InAl2BP4 (space group R3m, no. 160), point defect Ga_Al (site 1 of 2), site fraction 1/8 by DFT (r2SCAN) → lattice constant a 3.787 Å, lattice constant c 37.84 Å, mean distance from the doped site to its 4 nearest neighbours 2.341 Å, change in volume per atom -0.077 %
MgScZnIn (space group F-43m, no. 216) by DFT (r2SCAN) → lattice constant a 6.829 Å, density 5.203 g/cm³, mean distance to the nearest neighbour 2.957 Å, shortest distance between two atoms 2.957 Å
InSe (space group Pmmn, no. 59), point defect Cd_In (6-fold site), site fraction 1/12 by DFT (r2SCAN) → lattice constant a 4.080 Å, lattice constant b 14.95 Å, lattice constant c 5.542 Å, mean distance from the doped site to its 6 nearest neighbours 3.020 Å, change in volume per atom 0.411 %
Hf2Zr2Ti3N7 (space group R3m, no. 160), point defect O_N (site 2 of 7), doped with 14.3% oxygen by DFT (r2SCAN) → lattice constant a 3.124 Å, lattice constant c 54.01 Å, mean distance from the doped site to its 6 nearest neighbours 2.276 Å, change in volume per atom 0.135 %
Cu2ZnGeTe4 (space group I-4), Ni substituting for Zn, 1 in 4 by DFT (r2SCAN) → lattice constant a 5.983 Å, lattice constant c 11.97 Å, mean distance from the doped site to its 4 nearest neighbours 2.479 Å, change in volume per atom -1.554 %
rhombohedral BiAlO$_3$, iridium on the bismuth site, 12.5% Ir by hybrid DFT (HSE06) → lattice constant a 5.331 Å, lattice constant c 13.32 Å, mean distance from the doped site to its 6 nearest neighbours 2.155 Å, change in volume per atom -1.749 %
MnAlGe (space group Pnma, no. 62) by DFT (r2SCAN) → lattice constant a 6.182 Å, lattice constant b 3.109 Å, lattice constant c 7.998 Å
Mg2Cd4SeTe5 (space group Pmm2, no. 25), point defect Li_Mg (site 2 of 2), site fraction 1/4 by DFT (r2SCAN) → lattice constant a 4.537 Å, lattice constant b 4.535 Å, lattice constant c 19.44 Å, mean distance from the doped site to its 4 nearest neighbours 2.738 Å, change in volume per atom -0.872 %
CsLaCdTe3 (space group Cmcm, no. 63), point defect Br_Te (4-fold site), site fraction 1/18 by DFT (r2SCAN) → lattice constant a 4.716 Å, lattice constant b 16.98 Å, lattice constant c 12.24 Å, mean distance from the doped site to its 4 nearest neighbours 3.156 Å, change in volume per atom -0.559 %
RuCo4Cu3 (space group Pmmm, no. 47) by DFT-PBEsol → lattice constant a 3.524 Å, lattice constant b 3.631 Å, lattice constant c 7.013 Å, density 9.760 g/cm³, mean distance to the nearest neighbour 2.471 Å, mean distance from Ru to its 12 nearest neighbours 2.533 Å
RbK2P (space group Fm-3m, no. 225), point defect As_P, site fraction 1/8 by DFT (r2SCAN) → lattice constant a 8.006 Å, mean distance from the doped site to its 8 nearest neighbours 3.503 Å, change in volume per atom 0.776 %
Ni6In2C (space group Fm-3m, no. 225) by DFT (r2SCAN) → lattice constant a 7.519 Å, density 9.278 g/cm³, mean distance to the nearest neighbour 2.066 Å, shortest distance between two atoms 1.897 Å
β-MoGe2 by DFT (r2SCAN) → lattice constant a 3.319 Å, lattice constant c 8.195 Å; vs measured: a = 3.313, c = 8.195 Å (β, X-ray diffraction)
L12 TiIr3, point defect Ag_Ti, site fraction 1/8 by DFT (r2SCAN) → lattice constant a 3.858 Å, mean distance from the doped site to its 12 nearest neighbours 2.758 Å, change in volume per atom 0.515 %
α-Sn (space group Fd-3m, no. 227), point defect Nb_Sn, doped with 3.12% niobium by DFT (r2SCAN) → lattice constant a 6.559 Å, mean distance from the doped site to its 4 nearest neighbours 2.760 Å, change in volume per atom -0.341 %
Rb4I4Cl23F (space group Cm) by DFT-PBEsol (remark: doubtful: the cell may not be fully relaxed) → lattice constant a 22.39 Å, lattice constant b 8.517 Å, lattice constant c 13.33 Å
ZrPt2S2Se4 (space group P3m1, no. 156), point defect As_S (next to 3 Pt), doped with 12.5% arsenic by r²SCAN+D3(BJ) → lattice constant a 3.700 Å, lattice constant c 16.36 Å, mean distance from the doped site to its 3 nearest neighbours 2.496 Å, change in volume per atom -0.193 %
NaPdTl2F6 (space group I4/mmm, no. 139), point defect Ge_Tl, site fraction 1/6 by DFT (r2SCAN) → lattice constant a 6.322 Å, lattice constant c 8.306 Å, change in volume per atom 4.751 %
Ti6In2O (space group P-3m1, no. 164) by DFT (r2SCAN) → lattice constant a 5.916 Å, lattice constant c 4.787 Å, density 6.098 g/cm³, mean distance to the nearest neighbour 2.294 Å, shortest distance between two atoms 2.112 Å
Y3Se2S2 (space group C2/m, no. 12) by DFT (r2SCAN) → lattice constant a 13.04 Å, lattice constant b 3.961 Å, lattice constant c 7.015 Å, density 4.544 g/cm³, mean distance to the nearest neighbour 2.785 Å, β of the conventional cell 99.75 °
Ca3MgN (space group Pm-3m), C substituting for N, 1 in 7 by DFT (r2SCAN) → lattice constant a 5.023 Å, mean distance from the doped site to its 6 nearest neighbours 2.584 Å, change in volume per atom 1.383 %
Hf3ZrCo2 (space group Pmc2_1, no. 26), point defect Au_Co (next to 5 Hf and 2 Zr), site fraction 1/8 by DFT (r2SCAN) → lattice constant a 4.416 Å, lattice constant b 7.852 Å, lattice constant c 6.397 Å, mean distance from the doped site to its 7 nearest neighbours 2.802 Å, change in volume per atom 2.247 %
In10Al4SiSb13 (space group P1, no. 1) by DFT (r2SCAN) → lattice constant a 7.821 Å, lattice constant b 7.846 Å, lattice constant c 16.30 Å
hexagonal Gd2O3 (space group P-3m1, no. 164), point defect F_O (6-fold site), site fraction 1/18 by DFT-PBEsol → lattice constant a 3.730 Å, lattice constant c 5.816 Å, mean distance from the doped site to its 6 nearest neighbours 2.689 Å, change in volume per atom 1.154 %
Ti2HfCN2 (space group P-3m1, no. 164), point defect Zr_Hf, doped with 12.5% zirconium by DFT (r2SCAN) → lattice constant a 3.103 Å, lattice constant c 15.10 Å, mean distance from the doped site to its 6 nearest neighbours 2.265 Å, change in volume per atom 0.192 %
La5B2N4O2 (space group P-1, no. 2), point defect S_O, site fraction 1/4 by DFT (r2SCAN) → lattice constant a 3.710 Å, lattice constant b 6.580 Å, lattice constant c 9.119 Å, mean distance from the doped site to its 7 nearest neighbours 2.880 Å, change in volume per atom 3.811 %
Ti2Rh5Si (space group Pbam, no. 55), point defect Ta_Ti, doped with 12.5% tantalum by DFT (r2SCAN) → lattice constant a 5.366 Å, lattice constant b 10.46 Å, lattice constant c 3.923 Å, mean distance from the doped site to its 12 nearest neighbours 2.725 Å, change in volume per atom 0.639 %
HfAu5Zn4 (space group P4/mmm) by DFT (r2SCAN) → lattice constant a 3.148 Å, lattice constant c 16.46 Å
Zr5NbCN5 (space group P4/mmm, no. 123) by DFT (r2SCAN) → lattice constant a 3.234 Å, lattice constant c 13.78 Å
BaMg3Ga2 (space group P-1) by DFT (r2SCAN) → lattice constant a 4.608 Å, lattice constant b 8.610 Å, lattice constant c 8.774 Å
Rb4OBr2 (space group I4/mmm, no. 139) by hybrid DFT (HSE06) → lattice constant a 5.482 Å, lattice constant c 17.38 Å, density 3.290 g/cm³, mean distance to the nearest neighbour 2.942 Å, mean distance from Rb to its nearest neighbour 2.710 Å; vs measured: a = 5.444, c = 17.25 Å (diffraction)
CuCNS (space group P63mc), W substituting for Cu, 1 in 8 by DFT (r2SCAN) → lattice constant a 3.772 Å, lattice constant c 11.01 Å, mean distance from the doped site to its nearest neighbour 1.980 Å, change in volume per atom 0.038 %